Ba4Pt (space group P2/m); HISS; density of states within about 0.2 eV of the Fermi level 0.623 states/eV per atom
γ-CuTi-type TiAg; PET-MAD-S 1.6 (machine-learned potential); volume 17.2 Å³ per atom; vs experimental value: TiAg (P4/mmm): volume 17.17 Å³/atom (diffraction)
Al4CO4 (space group Cmc21), +1% biaxial strain in the (001) plane, other dimensions held; HISS; calculated smallest direct gap 5.866 eV
K₂TlPO₄ (space group Imm2); DD-r2SCANH; calculated smallest direct gap 6.669 eV
ScPt₂In (space group I4̄m2); MACE-MPA-0 (machine-learned potential); formation energy -0.87 eV per atom
TiSi (space group Cmcm); PBEsol (remark: without LO-TO splitting); highest zone-center phonon 462 cm⁻¹
ZrFe5O3 (space group P31m); PBEsol+SOC; density of states within about 0.2 eV of the Fermi level 0.842 states/eV per atom; largest spin moment on one atom 2.894 μB; largest orbital moment on one atom, in size 0.063 μB
Rb₂Na₂MgZn₃As₄ (space group Fmm2), at a pressure of 3 GPa; r2SCAN; volume 22.9 Å³ per atom
MoMnFeAl (space group P4mm); HSEsol; bulk modulus 250 GPa
SrCa₂As₂ (space group P3̄m1), biaxially strained by -2.4% in the (0001) plane; mBEEF; volume 30.5 Å³ per atom
La₂AlGaO₆ (space group R3̄); PBEsol; formation energy -3.08 eV per atom
LaYBi2O4Se2 (space group Amm2); PBEsol; electron effective mass 0.23 electron masses
Rb₃K₃OSe₂ (space group Fmm2); HSE06 (remark: without LO-TO splitting); highest zone-center phonon 345 cm⁻¹
Ti₃Ru (space group Fm3̄m); SCAN; magnetic moment 0.73 μB per atom
K₂MgCdP₂ (space group P4̄m2); WC; volume 24.7 Å³ per atom
AgInSiS₄ (space group I4̄); PET-OMat-S (machine-learned potential); bulk modulus 31 GPa